Simulation summary

At the DFT (r2SCAN) level, ThIr2Ge2 [P4/nmm, #129] shows a plasma energy in r2SCAN of 3.55 eV, a resistivity at 300 K of a square wire 8 nm wide in r2SCAN of 64.4 μΩ cm, a phonon-limited resistivity at 77 K by Ziman's formula in r2SCAN of 13.60 μΩ cm, a Drude lifetime of the electrons at 300 K in r2SCAN of 5.6 fs, a rise of the phonon-limited resistivity with temperature at 300 K in r2SCAN of 0.349 % per K and a ratio of the highest to the lowest resistivity by direction in r2SCAN of 5.02. According to DFT (r2SCAN), zinc gallium sulfide [P-42m, #111] has a lattice thermal conductivity in its best direction at 300 K by the Boltzmann equation in r2SCAN of 16.68 W/(m K). At the DFT (r2SCAN) level, Mg5Pd2 [P63/mmc] shows a net magnetic moment of 0.00 μB/atom. According to hybrid DFT (HSE06), La2Pd2O7 [Fd-3m, #227] (temperature: 300) has a lattice thermal conductivity in its best direction at 300 K by the Boltzmann equation in HSE06 of 9.12 W/(m K), a mean lattice thermal conductivity with one isotope of each element at 300 K by the Boltzmann equation in HSE06 of 9.20 W/(m K), a share of the heat-carrying phonons' scattering that is by four-phonon collisions at 300 K by the Boltzmann equation in HSE06 of 11.7 %, a free path beyond which half of the heat is carried at 300 K by the Boltzmann equation in HSE06 of 76.4 nm, a lattice thermal conductivity along a at 300 K by the Boltzmann equation in HSE06 of 9.12 W/(m K) and a lattice thermal conductivity along b at 300 K by the Boltzmann equation in HSE06 of 9.12 W/(m K). At the DFT (r2SCAN) level, Pd2Te [Pnma, #62] shows a mean ε2 of the transitions between bands from 800 to 2500 nm of 38.3, a mean absorption of a small sphere in water from 700 to 1350 nm of 5.7 μm² per μm³ and a mean absorption of a small sphere in water from 400 to 700 nm of 22.1 μm² per μm³. According to DFT (r2SCAN), ScNi2Ge [P6_3/mmc, #194] has a formation energy of -0.64 eV/atom. According to DFT (r2SCAN), Sr4CaSi3 [I4/mcm] has a volume of 31.4 Å³/atom. At the isotropic Eliashberg theory in r2SCAN level, Ba3Ag3In [Cmcm] shows a superconducting temperature by isotropic Eliashberg theory of 0.3 K. At the DFT (r2SCAN) level, L12 FePd3 [Pm-3m, #221] shows a formation energy of -0.16 eV/atom. As measured, FePd3 (Pm-3m) has a formation enthalpy of -63.99 kJ/mol (high-temperature direct synthesis calorimetry). According to DFT (r2SCAN), RhCu4 [R-3m, #166] has a formation energy of 0.03 eV/atom. According to DFT (r2SCAN), MgSc2O4 [Fd-3m, #227] has a bulk modulus of 156 GPa. At the r2SCAN+rVV10 level, Bi8Te3 [R-3m, #166] shows a volume of 35.0 Å³/atom. At the r2SCANh, of the electrons alone, at long wavelengths level, RbNb3O6(TeO3)2 [Pbcm] shows a birefringence of 0.112 and a refractive index of 2.068. According to r2SCAN+U+rVV10, the (11-20) surface of MoI3 [P63/mcm] (remark: perhaps lowered by a distortion) has a surface energy of 0.14 J/m2. At the r2SCAN+rVV10 level, the (101) surface plane of Ag2CdGeTe4 [I-4, #82] shows a surface energy of 0.38 J/m2. At the r2SCAN+rVV10 level, the (31-2) surface of KPb4S5 [C2/m] shows a surface energy of 0.33 J/m2. According to r2SCAN, on the structure from PBE0, of the electrons alone, at long wavelengths, K2Ga4O7 [C222_1, #20] has a refractive index in r2SCAN of 1.731 and a birefringence in r2SCAN of 0.032. At the derived from AMSET without the carriers' screening of phonons (r2SCAN's bands fitted to HSE06's, with spin-orbit coupling), and from the phonons' Boltzmann equation (r2SCAN+rVV10) level, Ga4Te3 [Pnnm, #58] shows a peak figure of merit with holes at 600 K for the lattice scaled from 300 K of 0.56. According to DFT (r2SCAN), Ca3MoO6 [P21/c] has a reflectance at 58.4 nm by TDDFT of 5.3 %, a reflectance at 30.4 nm by TDDFT of 2.82 %, a depth of absorption at 58.4 nm by TDDFT of 9.9 nm and a depth of absorption at 30.4 nm by TDDFT of 11.7 nm. At the r2SCAN, of the electrons alone, at long wavelengths level, Cd2SnGeP4 [I-4, #82] shows a birefringence of 0.039 and a refractive index of 3.283. According to DFT (r2SCAN), the (123) surface of HfTa5Nb6 [Immm] has a surface energy of 2.29 J/m2. At the r2SCANh level, BaSbO2Cl [Cmcm, #63] shows a calculated least direct gap of 3.98 eV, a calculated band gap with spin-orbit coupling of 3.96 eV, a density of 5.18 g/cm³ and an energy above competing phases of -43 meV/atom. At the DFT (r2SCAN) level, Zr2Zn [I4/mmm, #139] shows a shear modulus of 44 GPa and a Young's modulus of 115 GPa. At the DFT (r2SCAN) level, Ce2OS2 [P2_1/c, #14] (remark: without scattering by spins) shows a lattice thermal conductivity along a at 300 K by the Boltzmann equation in r2SCAN of 2.70 W/(m K), a lattice thermal conductivity along b at 300 K by the Boltzmann equation in r2SCAN of 3.44 W/(m K), a lattice thermal conductivity along c at 300 K by the Boltzmann equation in r2SCAN of 3.22 W/(m K), a mean lattice thermal conductivity with one isotope of each element at 300 K by the Boltzmann equation in r2SCAN of 3.10 W/(m K) and a lattice thermal conductivity in its best direction at 300 K by the Boltzmann equation in r2SCAN of 3.44 W/(m K). According to hybrid DFT (HSE06), RbAg2AsO4 [I-42m, #121] has a calculated least direct gap of 2.83 eV. According to hybrid DFT (HSE06), In2AlP3 [Imm2, #44] has a calculated least direct gap of 2.19 eV. According to DFT (r2SCAN), LaSnF7 [P21/c] has a net magnetic moment of 0.00 μB/atom. According to DFT (r2SCAN), the (121) surface of SrMg5Al2 [Immm] has a work function of 3.72 eV. According to DFT (r2SCAN), Na2CuO2 [Immm] has a calculated least direct gap of 1.27 eV. At the DFT (r2SCAN) level, GaAlN2 [P3m1] shows a net magnetic moment of 0.00 μB/atom. According to DFT (r2SCAN), Y2Pt2O7 [Fd-3m, #227] has a formation energy of -2.25 eV/atom. According to Boltzmann equation in r2SCAN, with Mg's mass set to 40.1, MgHfN2 [I4_1/amd, #141] (temperature: 300, mass of: Mg, mass: 40.1) has a share of the lattice thermal conductivity that is tunnelling between modes at 300 K by the Boltzmann equation in r2SCAN, with one element's mass changed of 2.68 %, a share of the heat-carrying phonons' scattering that is by four-phonon collisions at 300 K by the Boltzmann equation in r2SCAN, with one element's mass changed of 10.2 %, a free path beyond which half of the heat is carried at 300 K by the Boltzmann equation in r2SCAN, with one element's mass changed of 154.3 nm, a lattice thermal conductivity along a at 300 K by the Boltzmann equation in r2SCAN, with one element's mass changed of 13.27 W/(m K), a lattice thermal conductivity along b at 300 K by the Boltzmann equation in r2SCAN, with one element's mass changed of 13.27 W/(m K) and a lattice thermal conductivity along c at 300 K by the Boltzmann equation in r2SCAN, with one element's mass changed of 11.91 W/(m K).